## monoclinic Ba3MnNiO6 (C2/c)
r2SCAN results
net spin moment: 0.45 μB per atom

## orthorhombic RbMgMnF6 (Imma)
r2SCAN results
net spin moment: 0.00 μB per atom

## tetragonal Sr2FeOsO6 (I4/mmm)
r2SCAN results
remark: doubtful
net spin moment: 0.76 μB per atom

## rhombohedral Li2MgMn3O8 (R-3m)
PBEsol results
net spin moment: 0.64 μB per atom
observed: Li2MgMn3O8 (P4332): net moment = 0.643 μB/atom (roughly, at 1.8 K, by magnetisation measurements, on a polycrystal)

## monoclinic Ta2NbCrV2C4 (Pm)
revTPSS results
net spin moment: 0.11 μB per atom

## tetragonal Fe6GaSn (P4/mmm), at p = 15 GPa
PBE results
net spin moment: 1.62 μB per atom

## monoclinic Pt5CoSi2Ge (Pm)
r2SCAN results
net spin moment: 0.13 μB per atom

## monoclinic Nb3W3Co6Cu (Cm)
AM05 results
remark: doubtful: the run may have ended in a false, metastable or unconverged electronic or spin state
net spin moment: 0.00 μB per atom